First-principles data

Crystal; Symmetry; Case; observed; Functional; Remark; Result
tetragonal F5Fr2Pd; P4/mmm, #123; -; -; PBEsol; -; density of electronic states g(E) within roughly 0.2 eV on either side of the Fermi level 0.071 states/eV per atom
orthorhombic FeMoSc; Imma, #74; -; -; r2SCAN; -; net magnetic moment μ 0.34 μB/atom
monoclinic Br2ISn; C2/m, #12; -3% isotropic strain within the (001) plane; -; GLLB-SC; -; calculated E_gap 3.41 eV
monoclinic Ag2AuSn4; C2/m, #12; +1.5% isotropic strain within the (001) plane; -; PET-OMat-S (machine-learned potential); -; "total energy per atom referenced to zero strain 1.775 meV atom⁻¹; mean in-plane stress (negative in compression) 0.761 GPa"
monoclinic CuMoSe3Te; Pm, #6; -; -; LDA; -; density of electronic states g(E) within roughly 0.2 eV on either side of the Fermi level 0.625 states/eV per atom
orthorhombic CaPbSr; Pnma, #62; under +3.6% shear between [010] and [001]; -; PBEsol; -; "total energy per atom referenced to zero strain 3.296 meV atom⁻¹; shearing stress 0.848 GPa"
orthorhombic CuIn2MnS4; Fmm2, #42; -; -; PBEsol+DMFT; -; calculated E_gap 0.00 eV
Ag7Sn; Fmmm; -; -; PET-OMAD-S (machine-learned potential); -; V/N 17.3 Å³ per atom
MgO3Si post-perovskite; Cmcm, #63; -; "MgO3Si (Ca-poor pyroxene): shear modulus = 76 GPa; MgO3Si (Pbca): Poisson's ratio = 0.215 (295 K, Voigt-Reuss-Hill average of measured elastic constants); MgO3Si (enstatite, Pbca): Debye temperature = 719 K; MgO3Si (orthorhombic): longitudinal speed of sound = 8.078 km/s (single crystal, 298 K, Hill average from single-crystal elastic constants, Brillouin scattering); MgO3Si (perovskite, Pnma): transverse speed of sound = 6.53 km/s (298 K); MgO3Si (phase not stated): Young's modulus = 90 GPa (ceramic)"; SevenNet-0 (machine-learned potential); -; "Hill shear modulus 90.09 GPa; Young's modulus (Voigt–Reuss–Hill average) 216.6 GPa; polycrystalline Poisson's ratio ν (Hill average) 0.202; aggregate compressional wave velocity VP 7.785 km s⁻¹; speed of sound (shear waves, polycrystal) 4.758 km s⁻¹; elastic-constant Debye temperature TD 770.2 K"
tetragonal Al2PSb; I-42d, #122; [100] axis strained uniaxially by -0.8%; -; M06-2X; -; calculated direct band gap 3.725 eV
hexagonal F3Np; P6_3/mmc, #194; -; "c = 7.288 Å (LaF3 type (tysonite)); F3Np (hexagonal, P-3c1): density = 9.12 g/cm³"; PBEsol; -; "lattice parameter a 4.083 angstrom; c 7.186 angstrom; ρ 9.414 g/cm3; mean nearest-neighbour (NN) spacing 2.365 angstrom"
tetragonal Nb8Pb; I4/mmm, #139; -; -; GFN1-xTB (tight binding); without LO-TO splitting; maximum zone-center phonon frequency (no LO-TO splitting) 250 cm^-1
CsCl-type AgSc; -; -; -; LDA; -; "density of electronic states g(E) within roughly 0.2 eV on either side of the Fermi level 0.863 states/eV per atom; average Fermi velocity 4.330 10⁵ m/s"
monoclinic AgPdPt4Si2; Cm, #8; -; -; PET-OMAD-S (machine-learned potential); -; V/N 14.8 Å³ per atom
tetragonal Al2Ca2Cu5; P4/mmm, #123; -; -; optPBE-vdW; without LO-TO splitting; maximum zone-center phonon frequency (no LO-TO splitting) 303 cm^-1
C15 Fe2Hf; Fd-3m, #227; -; saturation moment per atom = 0.973 μB (MgCu2 type); r2SCAN; -; net magnetic moment μ 1.24 μB/atom